First-principles data

Ge1 Te4 Ti1 [Cmc21]
functional: r2SCAN0
calculated largest E_g near the Fermi energy: 1.653 eV
calculated HOMO-LUMO energy gap ΔE_HL: 1.653 eV

Ca1 O6 V2 [C2/c], tin at the vanadium position (Sn_V), 1/8 substitution
functional: hybrid DFT (HSE06)
calculated largest E_g near the Fermi energy: 2.688 eV
calculated HOMO-LUMO energy gap ΔE_HL: 2.688 eV
cell spin magnetic moment: 1 Bohr magnetons
highest spin magnetic moment among all atomic sites: 0.842 Bohr magnetons

powellite (CaMoO4), chromium at the calcium position (CrCa), 1/4 substitution
functional: hybrid DFT (HSE06)
calculated largest E_g near the Fermi energy: 2.636 eV
calculated HOMO-LUMO energy gap ΔE_HL: 2.636 eV
cell spin magnetic moment: 4 Bohr magnetons
highest spin magnetic moment among all atomic sites: 3.362 Bohr magnetons
measured: undoped CaMoO4 (I41/a): band gap = 3.87 eV (powder, optical band gap)

ilmenite-type ZnGeO3 [R-3]
functional: RS-DDH
calculated largest E_g near the Fermi energy: 5.136 eV
calculated HOMO-LUMO energy gap ΔE_HL: 5.136 eV

Hf2 S3 Se5 Sn2 [P3m1]
functional: CAM-B3LYP
calculated largest E_g near the Fermi energy: 3.603 eV
calculated HOMO-LUMO energy gap ΔE_HL: 3.603 eV

ordered CdS0.5Se0.5 [Pm], neutral selenium vacancy defect (VSe) (site 2 of 3), 24-atom host supercell
functional: DSH
calculated largest E_g near the Fermi energy: 2.268 eV
calculated HOMO-LUMO energy gap ΔE_HL: 2.268 eV

Ba3 Co1 O9 Ta2 [P-3m1], zirconium at the tantalum position (ZrTa), 1/4 substitution
functional: r2SCAN+rVV10
calculated largest E_g near the Fermi energy: 1.039 eV
calculated HOMO-LUMO energy gap ΔE_HL: 0.000 eV

Sr3Sc4O9 [R3], K substituting for Sr (site 3 of 3), 1 in 6
functional: hybrid DFT (HSE06)
calculated largest E_g near the Fermi energy: 4.181 eV
calculated HOMO-LUMO energy gap ΔE_HL: 0.000 eV
cell spin magnetic moment: 1 Bohr magnetons
highest spin magnetic moment among all atomic sites: 0.276 Bohr magnetons

Ge8S3Se4Te [Pm], neutral S vacancy (site 2 of 3), 32-atom cell
functional: DD-PBE0+SOC
calculated largest E_g near the Fermi energy: 0.854 eV
calculated HOMO-LUMO energy gap ΔE_HL: 0.854 eV

Ga3Al4N7 [R-3m]
functional: DFT-PBEsol
calculated largest E_g near the Fermi energy: 2.500 eV
calculated HOMO-LUMO energy gap ΔE_HL: 2.500 eV

ordered Hg0.5Zn0.5Te [P1], neutral tellurium vacancy defect (VTe) (site 5 of 6), 24-atom host supercell
functional: PBE0-1/3
calculated largest E_g near the Fermi energy: 2.460 eV
calculated HOMO-LUMO energy gap ΔE_HL: 2.460 eV

In3GaSe4 [Cm], Hg substituting for In (site 3 of 3), 1 in 12
functional: HSE06+D3(BJ)
calculated largest E_g near the Fermi energy: 0.982 eV
calculated HOMO-LUMO energy gap ΔE_HL: 0.000 eV

Ag3NO3Se [R3c], Au substituting for Ag, 1 in 12
functional: hybrid DFT (HSE06)
calculated largest E_g near the Fermi energy: 2.014 eV
calculated HOMO-LUMO energy gap ΔE_HL: 2.014 eV

MgZn2SSe2 [I-4m2], Te substituting for Se, 1 in 10
functional: DFT (LDA)
calculated largest E_g near the Fermi energy: 1.560 eV
calculated HOMO-LUMO energy gap ΔE_HL: 1.560 eV

Na2 P1 S4 Tl1 [I-42m]
functional: PBE0
calculated largest E_g near the Fermi energy: 4.416 eV
calculated HOMO-LUMO energy gap ΔE_HL: 4.416 eV

Ge2 Mg1 Sb7 Te14 [Pm], small pair separation
functional: hybrid DFT (HSE06)
calculated largest E_g near the Fermi energy: 0.599 eV
calculated HOMO-LUMO energy gap ΔE_HL: 0.000 eV

Cd6 S1 Se3 Te2 [Pm], neutral cadmium vacancy defect (VCd) (site 5 of 6), 24-atom host supercell
functional: DFT (LDA)
calculated largest E_g near the Fermi energy: 0.439 eV
calculated HOMO-LUMO energy gap ΔE_HL: 0.000 eV

Ge7 Si5 [Pm]
functional: DFT (LDA)
calculated largest E_g near the Fermi energy: 0.470 eV
calculated HOMO-LUMO energy gap ΔE_HL: 0.470 eV

HfTiS2Se2 [C2/m], neutral Hf-on-Ti antisite, 36-atom cell
functional: HSE06+D3(BJ)
calculated largest E_g near the Fermi energy: 0.633 eV
calculated HOMO-LUMO energy gap ΔE_HL: 0.633 eV

As1 In4 P2 Sb1 [Amm2], sulfur at the arsenic position (SAs) (site 1 of 2), doped with 12.5% sulfur
functional: hybrid DFT (HSE06)
calculated largest E_g near the Fermi energy: 0.310 eV
calculated HOMO-LUMO energy gap ΔE_HL: 0.000 eV

HfSe3 [P21/m], Ni substituting for Se (site 1 of 3), 1 in 24
functional: DD-PBE0
calculated largest E_g near the Fermi energy: 0.546 eV
calculated HOMO-LUMO energy gap ΔE_HL: 0.546 eV
measured: undoped HfSe3 (ZrSe3 type, P21/m): optical gap = 1.02 eV (diffuse reflectance spectroscopy)

As1 Cs1 Na2 [Pmmn], neutral cesium vacancy defect (VCs), 32-atom host supercell
functional: hybrid DFT (HSE06)
calculated largest E_g near the Fermi energy: 0.773 eV
calculated HOMO-LUMO energy gap ΔE_HL: 0.000 eV

Cl6 Na2 Sn1 Sr1 [R3], neutral strontium antisite on the sodium site (SrNa) (site 1 of 2), 30-atom host supercell
functional: DFT-PBEsol
calculated largest E_g near the Fermi energy: 2.249 eV
calculated HOMO-LUMO energy gap ΔE_HL: 0.836 eV

Ac1 Cl1 O1 [P4/nmm], neutral actinium vacancy defect (VAc), 24-atom host supercell
functional: DD-RSH-CAM
calculated largest E_g near the Fermi energy: 2.491 eV
calculated HOMO-LUMO energy gap ΔE_HL: 1.305 eV
cell spin magnetic moment: 3 Bohr magnetons
highest spin magnetic moment among all atomic sites: 0.640 Bohr magnetons

O4 Sr1 W1 [C2/c], indium at the tungsten position (InW), 1/4 substitution
functional: hybrid DFT (HSE06)
calculated largest E_g near the Fermi energy: 3.043 eV
calculated HOMO-LUMO energy gap ΔE_HL: 0.583 eV
cell spin magnetic moment: 3 Bohr magnetons
highest spin magnetic moment among all atomic sites: 0.849 Bohr magnetons

Cu2 H3 K1 O10 S2 [C2/m], neutral copper vacancy defect (VCu), 36-atom host supercell
functional: DFT (r2SCAN)
calculated largest E_g near the Fermi energy: 4.013 eV
calculated HOMO-LUMO energy gap ΔE_HL: 0.256 eV

Al2 As5 B1 Ga2 [Cm], neutral aluminum vacancy defect (VAl) (site 1 of 2), 30-atom host supercell
functional: mTASK
calculated largest E_g near the Fermi energy: 1.256 eV
calculated HOMO-LUMO energy gap ΔE_HL: 0.000 eV

Se1 Te2, neutral tellurium vacancy defect (VTe) (3-fold site) in a sheet, 48-atom host supercell
functional: DFT-PBEsol
calculated largest E_g near the Fermi energy: 0.698 eV
calculated HOMO-LUMO energy gap ΔE_HL: 0.698 eV

O5 Ta2 [Pmmn], aluminum at the tantalum position (AlTa), doped with 12.5% aluminum
functional: HSEsol
remark: doubtful: the moment doesn't fit the electron count, so bands are partly filled on this k-mesh
calculated largest E_g near the Fermi energy: 2.091 eV
calculated HOMO-LUMO energy gap ΔE_HL: 0.000 eV
cell spin magnetic moment: 1.5 Bohr magnetons
highest spin magnetic moment among all atomic sites: 1.050 Bohr magnetons
measured: O5 Ta2 (phase not stated): band gap = 4.0 eV (n-type)

B2 K3 O6 Y1 [Pnnm], aluminum at the boron position (AlB), doped with 12.5% aluminum
functional: DFT (LDA)
calculated largest E_g near the Fermi energy: 2.595 eV
calculated HOMO-LUMO energy gap ΔE_HL: 2.595 eV

BeCd3S4 [P-43m], Bi substituting for S, 1 in 16
functional: LMBJ
calculated largest E_g near the Fermi energy: 1.355 eV
calculated HOMO-LUMO energy gap ΔE_HL: 0.000 eV

Ba1 O3 Pt1 Sr1 [C2/m], chlorine at the oxygen position (ClO) (site 2 of 3), 1/18 substitution
functional: DFT-PBEsol
calculated largest E_g near the Fermi energy: 0.309 eV
calculated HOMO-LUMO energy gap ΔE_HL: 0.000 eV